DFT results

formula & symmetry & system & method & remark & result & measured \\
\hline
tetragonal Ca$_2$VSi$_2$O$_8$ & P4bm & - & PBE+U & - & energy of formation -3.1 eV per atom & - \\
monoclinic Mg$_2$SnGeN$_4$ & Pc & -2% uniaxial strain along [001] & DFT-PBEsol & - & volume 13 Å³ per atom & - \\
monoclinic Sn$_4$SiGeN$_8$ & Pm & - & DFT-r2SCAN & - & volume 15 Å³ per atom & - \\
ScH2F & P4/mmm & - & DFT-PBEsol & - & lowest optical phonon at the zone centre (negative if imaginary) -351.2 cm⁻¹ & - \\
W2Mo2SeTe7 & P3m1 & - & rev-vdW-DF2 & - & lattice constant a 3.504 Å; lattice constant c 27.94 Å; density 8.562 g/cm³; mean distance to the nearest neighbour 2.704 Å & - \\
Sr2MgWO6 & Fm-3m & - & PBE0@PBE & - & theoretical smallest direct gap 5.418 eV & Sr2MgWO6 (I4/m): optical gap 3.6 eV (at room temperature, from the onset of optical absorption) \\
cubic AuSiAs & F$\bar{4}$3m & on the lattice of NiSiAs & DFT (LDA) & doubtful & density of states within about 0.2 eV of the Fermi level 0.131 states/eV per atom & - \\
hexagonal CsHgBr$_3$ & P6$_3$/mmc & - & PET-OMat-S+D3(BJ) (machine-learned potential) & - & energy of formation -1.3 eV per atom & - \\
delafossite-type copper tantalum nitride & - & -1.6% biaxial strain in the (10-10) plane & DFT-r2SCAN & - & hole mass (harmonic mean over directions) 0.329 m_e; energy relative to the unstrained cell 10.94 meV/atom; mean in-plane stress, positive in tension -8.726 GPa & - \\
orthorhombic Fe$_3$Co$_4$PtPd$_4$ & Pmm2 & - & EAM (force field) & - & volume 13 Å³ per atom & - \\
zinc-blende GeC & F-43m & -2.25% biaxial strain in the (110) plane, other dimensions held & DFT-PBEsol & without LO-TO splitting & top optical phonon 703 cm⁻¹ & - \\
monoclinic SnGeSiO$_6$ & P2 & - & DFT-PBE & doubtful: it includes the strain energy of another functional's geometry & energy of formation -1.8 eV per atom & - \\
cubic perovskite barium stannate & - & +1% uniaxial strain along [111] & vdW-DF2 & - & volume 16 Å³ per atom & unstrained BaSnO3 (Pm-3m): volume 13.87 Å³/atom (diffraction) \\
orthorhombic Cu$_6$GaSn & Pmm2 & - & DFT-r2SCAN & doubtful: the k-mesh, or the interpolation on it, may be too coarse & density of states within about 0.2 eV of the Fermi level 0.269 states/eV per atom & - \\
monoclinic AuCu$_3$Sn$_4$ & C2/m & - & DFT-PBE & - & density of states within about 0.2 eV of the Fermi level 0.335 states/eV per atom & - \\
monoclinic In$_4$GaAlP$_6$ & Cm & +3.38% shear strain between [001] and [010] & DFT-PBEsol & - & energy relative to the unstrained cell 2.072 meV/atom; shear stress 0.833 GPa & - \\
orthorhombic lithium metagermanate & Cmc2$_1$ & -0.5% biaxial strain in the (010) plane & DFT-PBE & - & mean electron mass 0.53 electron masses & - \\
TiSnS$_4$ & - & nanosheet & DFT-PBE & - & work function 6.2 eV & - \\
orthorhombic lead chloride & - & - & PET-OMat-S (machine-learned potential) & - & volume 28 Å³ per atom & volume 25.91 Å³/atom (diffraction) \\
monoclinic Ga$_5$AlN$_6$ & Cm & - & PET-OMAD-S+D3(BJ) (machine-learned potential) & - & elastic Debye temperature 629.7 K & - \\
tetragonal PbTiO3 & P4mm & -1% biaxial strain in the (001) plane & GW (G0W0@LDA) & - & theoretical smallest direct gap 4.304 eV & - \\
orthorhombic TiNiSi$_2$ & Pmn2$_1$ & - & DFT-PBE & - & energy of formation -0.5 eV per atom & - \\
orthorhombic barium zirconate & Cmmm & on the lattice of PbZrO3 & HSE06@PBE & - & theoretical band gap 5.0 eV & unstrained BaZrO3 (perovskite, Pm-3m): band gap 5.0 eV (powder, optical spectroscopy) \\
tetragonal Ca$_6$PSbCl$_6$ & P4/mmm & - & DFT-PBE & - & elastic constant C13 12.38 GPa; elastic constant C33 81.82 GPa; elastic constant C44 17.81 GPa; Poisson's ratio (Hill average) 0.230; longitudinal speed of sound in a polycrystal 5.155 km/s; transverse speed of sound in a polycrystal 3.054 km/s & - \\
trigonal In$_3$GaSe$_4$ & P3m1 & +1% uniaxial strain along [1-100] & PBEsol+D3(BJ) & - & theoretical band gap 0.2 eV & - \\
zinc-blende cadmium telluride & F$\bar{4}$3m & +3% biaxial strain in the (111) plane, other dimensions held & DFT-PBE & - & theoretical band gap 0.4 eV & unstrained CdTe (zincblende, F-43m): band gap 1.43 eV (298 K) \\
trigonal GeBi$_2$Sb$_2$Te$_7$ & P3m1 & - & DFT (LDA) & - & theoretical band gap 0.2 eV & - \\
zinc-blende aluminum arsenide & - & - & CHGNet 0.3.0+D3(BJ) (machine-learned potential) & - & volume 23 Å³ per atom & volume 22.67 Å³/atom (diffraction) \\
orthorhombic LiEuAs & Pnma & - & PBE+U & - & net moment 2.3 μB per atom & - \\
LiPbNiF6 & P-31c & - & PBE+U & - & volume 13 Å³ per atom & - \\
trigonal TiSi$_3$C$_4$ & P3m1 & - & GFN1-xTB (tight binding) & - & mean electron mass 1.37 electron masses & - \\
monoclinic GeSi$_2$N$_4$ & Pm & +0.5% uniaxial strain along [100] & GFN1-xTB (tight binding) & doubtful & mean electron mass 1.29 electron masses & - \\